compound & space group & case & observed & theory & result \\
\hline
Na2BiSbSe4 & P2/m & - & - & evGW0@PBEsol & computed minimum direct band gap 1.690 eV \\
LuBiO2I2 & P4mm & - & - & TASK & computed minimum direct band gap 3.522 eV \\
MgCdZn2O4 & R3m & - & - & HSE06 & computed minimum direct band gap 2.004 eV; directionally averaged hole effective mass (harmonic mean) 1.035 m_0 \\
KNaMgTe2 & I-4m2 & - & - & WC & computed minimum direct band gap 1.835 eV \\
RbAlSbH & R3m & - & - & r²SCAN+D3(BJ) & computed minimum direct band gap 2.249 eV \\
orthorhombic CsPbBr3 & - & +1.6% [010] uniaxial strain, lateral dimensions fixed & - & DD-r²SCANH & computed minimum direct band gap 4.902 eV \\
LuAlCO & P6_3mc & using the ScAlCO cell parameters & - & HSE06 & computed minimum direct band gap 3.351 eV \\
wolframite-type GaNbO4 & - & - & - & vdW-DF & computed minimum direct band gap 3.188 eV \\
ZrPb2S5Se & P3m1 & using the ZrSn2S5Se cell parameters & - & HISS & computed minimum direct band gap 1.119 eV \\
MgZnO2 & P4/mmm & +3% [110] uniaxial strain, lateral dimensions fixed & MgZnO2 (alloy, P63mc): band gap 4.5 eV (film) & r²SCAN+D3(BJ) & computed minimum direct band gap 3.401 eV \\
CsIrTe2 & P6_3/mmc & - & - & SCAN & computed minimum direct band gap 1.223 eV \\
Ba2HFI2 & P-4m2 & - & - & HSE06 & computed minimum direct band gap 4.452 eV \\
Cs3SO4H & P-43m & using the Cs3SO4F cell parameters & - & DD-RSH-CAM & computed minimum direct band gap 5.974 eV \\
In2AlPSb2 & I-4m2 & - & - & rSCAN & computed minimum direct band gap 0.579 eV \\
GaB2N2P & I-4m2 & +1.2% biaxial strain parallel to (001) & - & HSE06@PBE & computed minimum direct band gap 1.922 eV \\
ZrGeO4 & Cmmm & +3% biaxial strain parallel to (001) & - & DD-PBE0 & computed minimum direct band gap 3.434 eV \\